{"formula": "CuGa2AsS2", "sg": "I-4m2", "xc": "PET-MAD-S 1.6 (machine-learned potential)", "volume per atom [Å3/atom]": 20.1}
{"formula": "Nb3MnSi2Sn2", "sg": "P-6m2", "xc": "HSE06", "volume per atom [Å3/atom]": 18.6}
{"formula": "W3ReO12", "sg": "Cm", "xc": "PET-OMAD-S (machine-learned potential)", "volume per atom [Å3/atom]": 13.7}
{"formula": "TaAg2", "sg": "P6422", "xc": "r2SCAN", "volume per atom [Å3/atom]": 17.4}
{"formula": "InGe2Te3", "sg": "Immm", "case": "+1.5% biaxial strain in the (001) plane", "xc": "PET-OMat-S (machine-learned potential)", "volume per atom [Å3/atom]": 28.9}
{"formula": "beta-tellurium(IV) oxide", "sg": "Pbca", "case": "-1.5% biaxial strain in the (001) plane", "xc": "MACE-MPA-0+D3(BJ) (machine-learned potential)", "volume per atom [Å3/atom]": 15.5, "measured": "unstrained TeO2 (Pbca): volume 15.36 Å³/atom (diffraction)"}
{"formula": "ZnHfO3", "sg": "Pnma", "xc": "SevenNet-l3i5+D3(BJ) (machine-learned potential)", "volume per atom [Å3/atom]": 11.3}
{"formula": "Fe6GaTl", "sg": "P4/mmm", "case": "+0.75% biaxial strain in the (001) plane", "xc": "r2SCAN", "volume per atom [Å3/atom]": 13.3}
{"formula": "MoCoNi2Si5", "sg": "Imm2", "case": "+1% biaxial strain in the (100) plane", "xc": "r2SCAN", "volume per atom [Å3/atom]": 13.5}
{"formula": "Ti3SnO8", "sg": "P2", "case": "+0.75% uniaxial strain along [100]", "xc": "PET-OMat-S (machine-learned potential)", "volume per atom [Å3/atom]": 11.0}
{"formula": "Nb2Ni", "sg": "Cmmm", "case": "Cmmm order", "xc": "SevenNet-l3i5 (machine-learned potential)", "remark": "doubtful: it relaxed to a cell whose proportions differ from the given one's by over 8%", "volume per atom [Å3/atom]": 16.2}
{"formula": "MgCdSSe", "sg": "R3m", "xc": "SevenNet-0 (machine-learned potential)", "volume per atom [Å3/atom]": 26.5}